First-principles data

Formula	Space group	Case	observed	Functional	Remark	Result
Ti2MnIr2PdIn2	P-4m2	-	-	DFT-r2SCAN	-	E_f -0.5 eV atom⁻¹
LiAg2Cl3	Cmcm	-	-	DD-RSH-CAM	-	50th-percentile optical transition energy 11.56 eV
La₄Au₃Zn	Pmm2	-	-	DFT-r2SCAN	-	bulk modulus B0 62 GPa
Mn3GaVSe8	R3m	+0.5% biaxial strain in the (0001) plane	-	DFT-PBEsol	doubtful	DOS within ~0.4 eV of EF 0.481 states/eV per atom; spin polarization near the Fermi level -24.59 %; largest single-site spin moment (m_max) 2.251 μ_B; strain-induced change in total energy 0.463 meV atom⁻¹; mean in-plane stress (negative in compression) 0.575 GPa
wurtz-stannite Cu₂ZnSiS₄	-	+4.5% uniaxial strain along [010]	unstrained Cu2ZnSiS4 (Pmn21): volume 18.26 Å³/atom (296 K, diffraction)	DFT-PBEsol	-	cell volume per atom 18 Å³ per atom
wurtzite CdS	-	+0.5% uniaxial strain along [1-100]	-	Stillinger-Weber (force field)	-	strain-induced change in total energy 0.202 meV atom⁻¹; stress along the uniaxial loading direction (positive for tension) 0.522 GPa
GaBr2	C2/m	-	-	DFT-HSE06	-	lowest photon energy hν with α ≥ 10 μm⁻¹ 3.882 eV; reflectivity at 589 nm 12.17 %; optical constant n at 589 nm 2.071; k at 589 nm 0.000; optical constant n at 193 nm 2.192; k at 193 nm 1.050
SrPb₃Ti₄O₁₂	Amm2	-	-	DFT-r2SCAN	-	lattice parameter along the a axis 7.809 Å; unit-cell parameter b 7.800 Å; lattice parameter c 8.258 Å; ρ_calc 7.215 g/cc; average nearest-neighbor distance ⟨dNN⟩ 2.015 Å
Si₅C₃	P4̄m2	-	-	WC	-	E_f 0.8 eV atom⁻¹
La₃InN₂	P6₃/mmc	-	-	DFT-PBEsol	-	DOS within ~0.4 eV of EF 0.647 states/eV per atom
RhCo₃Ni₂Cu₆	I4/mmm	-	-	DFT-r2SCAN	-	E_f 0.1 eV atom⁻¹
HfTi2Cr2N5	R3m	R3m order with 30% unlike pairs	-	HSEsol	not the ground state	magnetic moment per atom 0.4 μB/atom